Computed values

We ran PBEsol on In substituting for Sn in a sheet of SnO (12.5% In) (remark: doubtful) and found that its density of states within about 0.4 eV of the Fermi level is 0.184 states/eV per atom.
When tetragonal Si<sub>2</sub>W [I4/mmm, no. 139] is calculated with PBEsol, the lattice constant a is 3.206 Å and the lattice constant c is 7.828 Å. In the lab, it shows a = 3.21, c = 7.829 Å (tetragonal).
We ran HSE06@PBE on CaHgF4 [Cmmm] and found that its calculated band gap is 4.55 eV.
When Pb<sub>2</sub>Pd [I4/mcm, no. 140] is calculated with r2SCAN, the lattice constant a is 6.939 Å and the lattice constant c is 5.907 Å. As measured, it has a = 6.835, c = 5.821 Å (Fe2B type).
When V<sub>Hf</sub><sup>0</sup> in GeHf<sub>2</sub> [I4/mcm, no. 140] (24-atom supercell, Hf-rich conditions) is calculated with PBEsol, the formation energy is 4.23 eV.
When the (1 1 1) surface plane of L12 Au<sub>3</sub>Pd (9.5-Å-thick slab) is calculated with PBEsol, the work function is 5.38 eV.
When ordered PdGe<sub>0.5</sub>Si<sub>0.5</sub> [Pmn2<sub>1</sub>, no. 31] is calculated with SevenNet-l3i5 (machine-learned potential), the bulk modulus is 137 GPa.
We ran revPBE on the (100) surface of MgZnO2 [Pmn21] (9.9 Å film) and found that its electron affinity is 3.43 eV.
We ran PBE+D3(BJ) on a sheet of SnGeS2Se2 [Pm] (1 layer) (remark: doubtful) and found that its electron affinity is 5.68 eV.
When the (1 0 0) surface plane of TiSi2-type Ge<sub>2</sub>Ti (6.2-Å-thick slab) is calculated with PET-OMat-S (machine-learned potential), the surface energy is 1.47 J/m2.
When zincblende AlSb is calculated with PBE, the bulk modulus is 50 GPa. When it is measured, the bulk modulus is 58.17 GPa.
When the (11-20) surface plane of ordered Cd<sub>0.5</sub>Zn<sub>0.5</sub>Te [P3m1, no. 156] (9.0-Å-thick slab) is calculated with PBE, the ionization potential is 5.41 eV.
When ordered AlP<sub>0.2</sub>As<sub>0.8</sub> [R3m, no. 160] is calculated with PBE, the lattice constant a is 4.020 Å, the lattice constant c is 49.25 Å, the density is 3.364 g/cm³, the mean distance to the nearest neighbour is 2.450 Å and the shortest distance between two atoms is 2.388 Å.
When C<sub>2</sub>Li<sub>3</sub>NaO<sub>6</sub> [C2/m, no. 12] is calculated with PBE (remark: doubtful: it includes the strain energy of another functional's geometry), the energy of mixing from Na2CO3 and Li2CO3 in the C2/m structure is 28.67 meV/atom.
When V<sub>Al</sub><sup>0</sup> (site 1 of 3) in Al<sub>3</sub>As<sub>2</sub>In<sub>2</sub>Sb<sub>3</sub> [Cm, no. 8] (30-atom supercell, referenced to the pure elements) is calculated with r²SCAN+D3(BJ) (remark: doubtful: it includes the strain energy of another functional's geometry), the formation energy is 3.29 eV.
We ran PBE on FeH<sub>8</sub>Mg<sub>2</sub>Sr [P-3m1, no. 164] and found that its lattice constant a is 4.487 Å and its lattice constant c is 6.580 Å. Experimentally, it has a = 4.517, c = 6.581 Å (powder X-ray diffraction).
When the (0 1 0) surface plane of marcasite FeTe<sub>2</sub> [Pnnm, no. 58] (12.3-Å-thick slab) is calculated with r2SCAN (remark: doubtful), the density of states within about 0.2 eV of the Fermi level is 0.399 states/eV per atom.
When Nb<sub>Ti</sub> in SnTe<sub>4</sub>Ti [P3m1, no. 156] (1/4 substitution) is calculated with LDA, the density of states within about 0.4 eV of the Fermi level is 0.647 states/eV per atom.
We ran revPBE on AlCu [P4/mmm] and found that its density of states within about 0.4 eV of the Fermi level is 0.296 states/eV per atom.
When Al<sub>Si</sub> (site 1 of 3) in ordered Sn<sub>0.25</sub>Ge<sub>0.125</sub>Si<sub>0.625</sub> [Cm, no. 8] (20% Al doping) is calculated with RPBE, the calculated gap between filled and empty levels is 0.000 eV.
When a two-dimensional structure of PdS<sub>6</sub>Ta<sub>2</sub> [C2/m, no. 12] (1 monolayer) is calculated with rev-vdW-DF2, the work function is 5.63 eV.
When the (1 0 0) surface plane of N<sub>2</sub>TaW [Pmn2<sub>1</sub>, no. 31] (9.2-Å-thick slab) is calculated with PBEsol, the calculated band gap is 0.00 eV.
When Cs3CdPb2F9 [P-3m1] is calculated with PW91 (remark: doubtful), the electron effective mass is 0.67 m_e.
When ordered Si<sub>0.5</sub>Ge<sub>0.5</sub> [Iba2, no. 45] is calculated with r2SCAN, the volume is 19.6 Å³/atom.
We ran PBE on C<sub>N</sub> (next to 1 Al and 4 Sc) in Al<sub>2</sub>N<sub>3</sub>Sc [P-3m1, no. 164] (1/18 substitution) and found that its substitution energy is 4.53 eV.
When a two-dimensional structure of ordered GaSe<sub>0.5</sub>S<sub>0.5</sub> is calculated with HSE06@PBE (remark: doubtful), the electron affinity is 3.66 eV.
We ran PBE on W<sub>Se</sub><sup>0</sup> in a sheet of Se<sub>2</sub>W (36-atom supercell) and found that its net spin moment of the cell is 2 μB and its largest spin moment on one atom is 0.911 μB.
When D022 Al<sub>3</sub>Ti is calculated with r2SCAN, the density of states within about 0.4 eV of the Fermi level is 0.411 states/eV per atom.
We ran r²SCAN+D3(BJ)-ATM on the (100) surface of orthorhombic MgGeN2 [Pna21] (13.8 Å film) and found that its ionization potential is 5.00 eV.
We ran r2SCAN on L12 Fe<sub>3</sub>Ni [Pm-3m, no. 221] (remark: doubtful: it includes the strain energy of another functional's geometry) and found that its energy of mixing from Fe and Ni in the Fm-3m structure is -472.7 meV/atom.
When V<sub>Te</sub><sup>0</sup> (site 1 of 4) in ordered W<sub>0.25</sub>Mo<sub>0.75</sub>Te<sub>2</sub> [Imm2, no. 44] (24-atom supercell, referenced to the pure elements) is calculated with optB88-vdW (remark: doubtful: it includes the strain energy of another functional's geometry), the formation energy is 2.50 eV.
We ran HSE06 on the (0 0 1) surface plane of rutile O<sub>2</sub>Ti (4.4-Å-thick slab) and found that its calculated band gap is 3.01 eV. In experiments on bulk O2Ti (rutile, P42/mnm), the band gap is 3.03 eV.